DFT results

## AlGaO<sub>3</sub> [R-3], +1.2% isotropic strain within the (10-10) plane
MACE-MPA-0 (machine-learned potential) results
volume: 9.5 Å³ per atom

## CaIn2 [Fd-3m]
r2SCAN meta-GGA results
volume: 27.0 Å³ per atom

## Sn2S3Se [P21/m], -0.75% biaxial strain in the (001) plane
PBE+D3(BJ) results
volume: 23.1 Å³ per atom

## Ti<sub>5</sub>HfN<sub>6</sub> [C2/m], uniaxially strained by -1.6% along [100]
MACE-MPA-0 (machine-learned potential) results
volume: 9.9 Å³ per atom

## ZrTiO4 [Cmmm]
rigid-ion Morse (force field) results
volume: 11.6 Å³ per atom

## TaLaBa<sub>2</sub>S<sub>6</sub> [Fm-3m], P = 4 GPa
DFT (PBEsol) results
volume: 25.5 Å³ per atom

## m-hafnium dioxide
DFT (PBEsol) results
volume: 11.3 Å³ per atom
observed: volume 11.53 Å³/atom (diffraction)

## titanium orthosilicate [I4<sub>1</sub>md], -1.5% isotropic strain within the (100) plane
MACE-MPA-0 (machine-learned potential) results
volume: 9.1 Å³ per atom

## B2 MgAu [Pm-3m]
PET-OMat-S (machine-learned potential) results
volume: 18.0 Å³ per atom
observed: volume 17.48 Å³/atom (diffraction)

## Ti3V2N5 [R-3m]
GFN1-xTB (tight binding) results
volume: 8.4 Å³ per atom

## ordered Hf<sub>0.5</sub>Ti<sub>0.5</sub>Ge [Pmma], -0.75% isotropic strain within the (001) plane
DFT-LDA results
volume: 16.5 Å³ per atom

## Co<sub>3</sub>HfC<sub>2</sub> [P6/mmm]
revPBE results
volume: 10.0 Å³ per atom

## BeO [P42/mnm]
PET-MAD-S 1.6 (machine-learned potential) results
volume: 7.1 Å³ per atom
observed: volume 6.97 Å³/atom (diffraction)

## ordered Ta<sub>0.125</sub>Nb<sub>0.875</sub>N [Pmm2]
CHGNet 0.3.0 (machine-learned potential) results
volume: 10.8 Å³ per atom

## CsHSO4 [P21/c], -1% biaxial strain in the (100) plane
PBE+D3(BJ) results
volume: 15.7 Å³ per atom
observed: unstrained CsHSO4 (P21/c): volume 16.34 Å³/atom (diffraction)

## InScO<sub>3</sub> [Cm]
DFT (PBE) results
volume: 13.0 Å³ per atom